Task: estimate the GGA-PBE result for CaNdZnTaO6 in F-43m, No. 216.
Answer: volume 13 Å³/atom

Task: estimate the GGA-PBE result for ordered CrHf0.5Zr0.5N2 in P2/m, No. 10.
Answer: volume 10 Å³/atom

Task: estimate the GGA-PBE result for Zr3Cu4Pb2 in P-62m, No. 189.
Answer: volume 19 Å³/atom

Q: What does MACE-MPA-0 (machine-learned potential) give for NiSn4 in Ccce, No. 68?
A: The volume is 23 Å³/atom.

Q: What does r²SCAN give for K2PtCl4 (potassium tetrachloroplatinate) in P4/mmm, No. 123?
A: The volume is 29 Å³/atom.
When it is measured, the volume is 29.23 Å³/atom (diffraction).

Q: What does MACE-MPA-0 (machine-learned potential) give for ordered MgHf0.5Zr0.5O3 in P4/mmm, No. 123?
A: The volume is 14 Å³/atom.

Q: What does AM05 give for ordered Si0.25Ge0.75 in P-6m2, No. 187 (+1% [1-100] uniaxial strain)?
A: The volume is 22 Å³/atom.

Q: What does GGA-PBEsol give for CuTaO3 in R-3c, No. 167?
A: The volume is 11 Å³/atom.

Q: What does PET-OMat-S (machine-learned potential) give for CoBi2GeO6 in R3, No. 146?
A: The volume is 13 Å³/atom.

Q: What does MACE-MPA-0 (machine-learned potential) give for LiBiV2O7 in C2, No. 5 (+0.8% [001] uniaxial strain)?
A: The volume is 15 Å³/atom.

Task: estimate the LAK result for PbSi2Ge3 in P3m1.
Answer: volume 26 Å³/atom

Q: What does PET-OMat-S (machine-learned potential) give for MnFeAs in P-62m, No. 189 (biaxial ε∥ = +3%, (10-10) plane)?
A: The volume is 13 Å³/atom.
Measurements on unstrained MnFeAs (P-62m) find a volume of 13.38 Å³/atom (diffraction).

Q: What does MACE-MPA-0 (machine-learned potential) give for LiNbO3 (lithium niobate) in R3c, No. 161 (under 12 GPa)?
A: The volume is 10 Å³/atom.
Measurements on LiNbO3 (R3c) at ambient pressure find a volume of 10.61 Å³/atom (293 K, diffraction).

Task: estimate the BLYP result for TiMo5 in P2/m, No. 10.
Answer: volume 16 Å³/atom

Task: estimate the GGA-PBEsol result for Sc2Sn2O7 in Fd-3m, No. 227 (under 3 GPa).
Answer: volume 11 Å³/atom

Q: What does GGA-PBE give for Ag3Bi2PS6 in P-3m1?
A: The volume is 21 Å³/atom.

Task: estimate the GGA-PBEsol result for La2RuAlO6 in P4/mmm (at 3 GPa).
Answer: volume 11 Å³/atom

Q: What does GGA-PBE give for ordered Sc0.8In0.2N in R-3m, No. 166 (biaxial ε∥ = +0.8%, (0001) plane)?
A: The volume is 12 Å³/atom.

Q: What does GGA-PBE give for ZnO (zinc oxide) (+1.2% [0001] uniaxial strain)?
A: The volume is 12 Å³/atom.
When unstrained ZnO (P63mc) is measured, the volume is 11.90 Å³/atom (298 K, diffraction).

Q: What does GGA-PBEsol give for perovskite strontium ferrate(IV) (AFM, alternating (111) planes)?
A: The volume is 11 Å³/atom.

Q: What does GGA-PBEsol give for As2GaAl2N5 in R3m, No. 160?
A: The volume is 13 Å³/atom.

Q: What does GGA-PBEsol give for FeNi in R-3m, No. 166?
A: The volume is 11 Å³/atom.
Measurements on FeNi (P4/mmm) find a volume of 11.49 Å³/atom (diffraction).

Task: estimate the GGA-PBE result for HAlO2 in Pa-3 (started as Pa-3).
Answer: volume 7 Å³/atom
In experiments on HAlO2 (Pnma), the volume is 7.38 Å³/atom (diffraction).

Q: What does PW91 give for TiTaAl4 in Amm2, No. 38?
A: The volume is 16 Å³/atom.